DFT results

compound  symmetry  case  theory  remark  result  experiment
trigonal PdCo  P3m1  -0.75% uniaxial strain parallel to [1-100]  GGA-PBEsol  -  DOS within ~0.2 eV of EF 0.931 states/eV per atom; spin polarization P close to the Fermi level -66.62 %; max. atomic spin moment ms 1.936 μ_B; energy relative to the unstrained structure 0.586 meV atom⁻¹; tension-positive uniaxial stress -1.959 GPa  unstrained PdCo (phase not stated): ordered moment 2 μB (for Co, neutron diffraction)
cubic FeSi  P213  same cell size and shape as RuSi  GGA-PBE  -  DOS within ~0.2 eV of EF 0.902 states/eV per atom; spin polarization P close to the Fermi level -75.96 %; shear modulus (VRH average) 61.17 GPa; aggregate Young's modulus Y (VRH) 138.7 GPa; C11 117.6 GPa; C12 35.97 GPa  unstrained FeSi (P213): shear modulus 116.5 GPa (ultrasonic interferometry with synchrotron X-rays), Young's modulus 310 GPa, C11 316.7 GPa (single crystal, 300 K), C12 112.9 GPa (single crystal, 292.8 K, ultrasonic pulse-echo)
monoclinic PtNbSe4  P2/m  8 GPa  GFN1-xTB (tight binding)  doubtful: it relaxed to a cell whose proportions differ from the given one's by over 8%  DOS within ~0.2 eV of EF 1.053 states/eV per atom  -
tetragonal AlCo2Y2As  P4mm  same cell size and shape as La2Co2AlAs  GGA-PBE  -  DOS within ~0.2 eV of EF 0.868 states/eV per atom; spin polarization P close to the Fermi level 18.57 %; max. atomic spin moment ms 0.610 μ_B  -
rhombohedral FeCSe3  R-3c  -  revTPSS  -  DOS within ~0.2 eV of EF 0.384 states/eV per atom; spin polarization P close to the Fermi level 17.20 %; max. atomic spin moment ms 1.543 μ_B  -
hcp Sc  P63/mmc  (10-10) biaxial strain, ε = +2.25%  rVV10  -  DOS within ~0.2 eV of EF 2.163 states/eV per atom; mean Fermi velocity ⟨vF⟩ 2.144 10⁵ m/s  -
Ni  Fm-3m  -  GGA-PBE  -  DOS within ~0.2 eV of EF 1.694 states/eV per atom; mean Fermi velocity ⟨vF⟩ 2.796 10⁵ m/s; spin polarization P close to the Fermi level -79.90 %; shear modulus (VRH average) 94.54 GPa; aggregate Young's modulus Y (VRH) 244.4 GPa; C11 274.9 GPa  shear modulus 76 GPa (electroformed), Young's modulus 207 GPa (fcc, average), C11 247 GPa (fcc, 300 K)
W2MoGe3Si3  I4mm  -  revTPSS  -  DOS within ~0.2 eV of EF 0.154 states/eV per atom  -